formula; symmetry; system; method; V/N [Å3/atom]; experimental value
In₂Ge₂O₇; Fd-3m; uniaxial [111] strain of +2.4%; DFT (PBE); 11.0; unstrained In2Ge2O7 (C2/m): volume 12.73 Å³/atom (300 K, diffraction)
intermetallic Mo₂Co; Fm-3m; at a pressure of 4.5 GPa; EAM (force field); 16.7; -
In₂AsSb; R3m; uniaxial [1-100] strain of +1%; DFT (PBEsol); 31.5; -
PtTiSiGe; Pmc2₁; biaxial ε∥ = +4.5%, (001) plane; DFT (PBE); 16.9; -
NaRbO₈Br₂; R3m; -; PBE+D3(BJ); 21.3; -
Ge₄SSe₂Te; Pm; -; rev-vdW-DF2; 24.1; -
intermetallic Ag₄CuNiSn₂; Pm; biaxial ε∥ = +0.8%, (100) plane; PET-OMat-S (machine-learned potential); 17.6; -
intermetallic SrHg; Pm-3m; -; r2SCAN meta-GGA; 31.5; volume 30.16 Å³/atom (diffraction)
Li5In4; P-3m1; -; PET-OMAD-S (machine-learned potential); 18.8; -
HfMoN2; P-3m1; -1.6% biaxial strain in the (11-20) plane; DFT (PBE); 10.8; -
Ge2SnSiN4; I-4; -; r2SCAN meta-GGA; 14.0; -
In2GaPAs2; Imm2; +1.5% biaxial strain in the (100) plane; DFT (PBE); 27.1; -